HSE06 predicts that Mg2ScBiO6 (space group R3) has an enthalpy of formation of -2.37 eV atom⁻¹.
rVV10 predicts that Hf2 Nb1 S8 Sn1 (space group P2/m) has a volume per atom of 22.4 Å3/atom.
MACE-MPA-0 (machine-learned potential) gives MnPd3Ni4 (space group Immm) a lowest zone-centre optic mode frequency (negative when imaginary) of 107.1 cm-1.
rVV10 gives B1 C2 Mo2 Sc2 (space group P1) (remark: doubtful: it includes the strain energy of another functional's geometry) an enthalpy of formation of -0.35 eV atom⁻¹.
HSE06 gives Ba1 Ga2 O6 Sn1 (space group P4/mmm) an average DOS within approximately ±0.2 eV of the Fermi level of 0.155 states/eV per atom.
r2SCAN gives Y2Sc2BiSe3 (space group Cmmm) a crystal density of 6.168 g cm⁻³, a mean distance to the closest neighbouring atom of 2.823 Å, a length of lattice vector a of 8.129 Å, a length of lattice vector b of 11.67 Å, a lattice constant c of 4.050 Å and a ⟨dNN⟩ (Se site, 6-fold coordination) of 2.847 Å.
PET-OMat-S (machine-learned potential) gives Cl5 Hf2 O1 (space group I4/mmm) (-1% (001) biaxial strain) a volume per atom of 27.3 Å3/atom.
HSE06 predicts that LaCr2SiGeC (space group P4mm) has a single-crystal elastic constant C13 of 52.63 GPa, a single-crystal elastic constant C33 of 223.0 GPa, a single-crystal elastic constant C44 of 82.42 GPa, a largest on-site spin moment of 2.255 Bohr magnetons, a Voigt-Reuss-Hill Poisson ratio ν_VRH of 0.203 and a polycrystalline P-wave velocity of 6.232 km/s.
PBEsol predicts that Cd2ZnSe2Te (space group I-4m2) has a G_VRH of 17.45 GPa, a Hill-averaged Young's modulus of 47.04 GPa, a single-crystal elastic constant C11 of 80.12 GPa, a single-crystal elastic constant C12 of 29.91 GPa and a single-crystal elastic constant C13 of 44.64 GPa.
PBEsol predicts that Y2CoCrO6 (space group R-3) (on the lattice of La2CoCrO6) has a G_VRH of 66.30 GPa, a Hill-averaged Young's modulus of 166.2 GPa, a single-crystal elastic constant C11 of 271.8 GPa, a single-crystal elastic constant C12 of 113.4 GPa, a single-crystal elastic constant C13 of 51.33 GPa and a single-crystal elastic constant C33 of 130.4 GPa.
In the lab, C15H10O2 (P-1) at ambient pressure shows a volume of 9.78 Å³/atom (296 K, diffraction). HSE06+D3 gives C₁₅H₁₀O₂ (space group P-1) (pressure: 4.5 GPa) a volume per atom of 7.8 Å3/atom.
PBEsol gives Fe1 La2 Ni1 O6 (space group R-3) a magnetic moment of 0.40 μB per atom.